Calculated properties

PBE gives the (11-20) face of MgZn3S2Se2 [P3m1] (film thickness 6.0 Å) a conduction band minimum below the vacuum level of 3.55 eV.
PBEsol predicts that the (11-20) face of wurtzite cadmium(II) telluride (film thickness 4.7 Å) has a conduction band minimum below the vacuum level of 3.44 eV. In experiments on CdTe (zinc blende, F-43m), the electron affinity is 4.28 eV (300 K).
LDA predicts that a sheet of WMo2S6 [Cm] (1 layer) has a conduction band minimum below the vacuum level of 4.33 eV.
PBEsol predicts that the (11-20) face of CaMgS2 [R-3m] (film thickness 5.7 Å) has a conduction band minimum below the vacuum level of 2.83 eV.
PBEsol gives a two-dimensional (2D) nanosheet of HgSbSeS2 a conduction band minimum below the vacuum level of 4.80 eV.
r²SCAN+D3(BJ) predicts that a two-dimensional (2D) nanosheet of skippenite (Bi2Se2Te) [R-3m] (number of layers: 1) has a conduction band minimum below the vacuum level of 4.63 eV.
PBE gives the (10-10) face of wurtzite zinc monosulfide (film thickness 9.8 Å) a conduction band minimum below the vacuum level of 3.59 eV. In the lab, ZnS (phase not stated) shows an electron affinity of 3.9 eV (300 K).
HSE06 gives the (11-20) face of ordered Si0.5Ge0.25Sn0.25 [P3m1] (6.2 Å layer with hydrogen surface passivation) a conduction band minimum below the vacuum level of 2.82 eV.
PBE+D3 gives the (100) face of AlNO4 [P2_1] (film thickness 11.6 Å) a conduction band minimum below the vacuum level of 5.72 eV.
HSEsol gives the (11-20) surface of anti-CdCl2-type Cs2O [R-3m] (4.1 Å film) a conduction band minimum below the vacuum level of 0.92 eV. As measured, Cs2O (R-3m) has an electron affinity of 0.6 eV (n-type).
rev-vdW-DF2 gives a two-dimensional (2D) nanosheet of Sn2Pt2S3Se5 [Pm] (thickness of 2 layers) (remark: doubtful) a conduction band minimum below the vacuum level of 4.82 eV.
PBE predicts that a sheet of GeSb2Se2Te2 (remark: doubtful) has a conduction band minimum below the vacuum level of 4.57 eV.
PBE gives a slab cut parallel to the (110) plane of BSb (boron antimonide) (thickness: approx. 8 Å) a conduction band minimum below the vacuum level of 4.55 eV.
WC predicts that the (010) face of SnGe2STe2 [Cm] (film thickness 4.2 Å) has a conduction band minimum below the vacuum level of 3.81 eV.
HSE06@PBE predicts that a two-dimensional (2D) nanosheet of BN (boron nitride) [P-6m2] (thickness of 4 layers) (remark: doubtful) has a conduction band minimum below the vacuum level of 1.04 eV. Measurements on BN (cubic, F-43m) find an electron affinity of -0.3 eV.
HSE06@PBE gives the (010) surface of NaLiS2 [C2/m] (4.6 Å film) a conduction band minimum below the vacuum level of 2.92 eV.
rev-vdW-DF2 predicts that a two-dimensional (2D) nanosheet of 2H-tungsten(IV) sulfide [P6_3/mmc] (number of layers: 1) has a conduction band minimum below the vacuum level of 4.01 eV. In experiments on WS2 (R3m), the electron affinity is 3.62 eV (film, 1 layer, inverse photoemission with UPS).
rSCAN gives a two-dimensional (2D) nanosheet of BiSbSeTe2 [C2/m] (thickness of 2 layers) a conduction band minimum below the vacuum level of 4.44 eV.
revPBE predicts that the (001) face of alpha-cristobalite silicon(IV) oxide [P4_12_12] (film thickness 8.9 Å) has a conduction band minimum below the vacuum level of 4.02 eV. As measured, SiO2 (amorphous) has an electron affinity of 0.9 eV (300 K, approximate).
HSE06@PBE predicts that the (100) face of GeSe2 (germanium(IV) selenide) [Fdd2] (film thickness 12.7 Å) has a conduction band minimum below the vacuum level of 4.07 eV.
r2SCAN gives a two-dimensional (2D) nanosheet of HfSTe [P6_3mc] (thickness of 2 layers) (remark: doubtful) a conduction band minimum below the vacuum level of 5.32 eV.
PBEsol gives the (100) surface of Y2Sc3N5 [C2/m] (19.0 Å film) a conduction band minimum below the vacuum level of 2.79 eV.
PBEsol gives a neutral Sb-on-Bi antisite defect (next to 1 Se and 5 Te) in a sheet of Bi3SbSeSTe4 (cell size N_atoms = 20) (remark: doubtful) a conduction band minimum below the vacuum level of 4.42 eV.
AM05 gives the (11-20) face of ScCu2AlO4 [P-3m1] (film thickness 6.0 Å) a conduction band minimum below the vacuum level of 2.40 eV.